Calculated properties

* CeBiOSe2 (#129): r²SCAN DOS(EF) 0.71 per eV per atom
* yttrium orthotantalate (#14): r²SCAN electron effective mass m* 1.70 m_e
* Ce2VZnAs2O2 (P-4m2): r²SCAN distance between the nearest cerium and oxygen atoms 2.35 Å, distance between the nearest vanadium and arsenic atoms 2.55 Å, distance between the nearest zinc and arsenic atoms 2.55 Å
* In6MoO12 (#148): r²SCAN shifted to the HSE06 gap real part of the refractive index at 589 nm with the electric field perpendicular to c 2.34, refractive index at 589 nm for light polarized along c 2.26
* EuNiAmSbO6 (#216): r²SCAN+U DOS at EF with SOC 1.00 per eV per atom
* C12H12Cl2CuN4O10 (#2): r²SCAN+rVV10 atomic volume 10.3 Å³/atom [experiment: volume = 11.15 Å³/atom (293 K, diffraction)]
* RbCuNpS3 (#63): r²SCAN elastic tensor component C11 96.2 GPa, elastic tensor component C12 18.0 GPa, elastic tensor component C13 14.6 GPa, elastic tensor component C22 40.9 GPa, elastic tensor component C23 16.0 GPa, elastic tensor component C33 122 GPa
* Ti5VFe4 (#123): r²SCAN DOS(EF) 0.46 per eV per atom
* C4H10N8O6 (#2): HSE06 calculated Eg (direct) 2.91 eV, calculated electronic band gap Eg with SOC included 2.91 eV
* YAl2Sn (#123): r²SCAN average Bader volume of Y 16.0 Å³, average Bader volume of Al 20.3 Å³, average Bader volume of Sn 28.8 Å³
* MnPd12Au5 (#12): r²SCAN enthalpy of formation -0.14 eV per atom
* Ni2Pt5Ge (#55): r²SCAN number of electrons in occupied 3d states per Ni atom 8.7, Ni 3d-band center vs. EF (occupied states) -2.22 eV, number of electrons in occupied 5d states per Pt atom 9.0, Pt 5d-band center vs. EF (occupied states) -3.65 eV, number of electrons in occupied 4s states per Ge atom 1.4, Ge 4s-band center vs. EF (occupied states) -10.19 eV
* Ba2Zr6BBr17 (#87): r²SCAN+rVV10 enthalpy of formation -1.82 eV per atom
* LaIr3P (#107): r²SCAN bulk modulus B0 207 GPa
* fluorite-type strontium difluoride: HSE06 calculated band gap Eg 9.02 eV
* VRh4Al5 (P4/mmm): r²SCAN average Bader volume of V 14.5 Å³, average Bader volume of Rh 21.9 Å³, average Bader volume of Al 6.6 Å³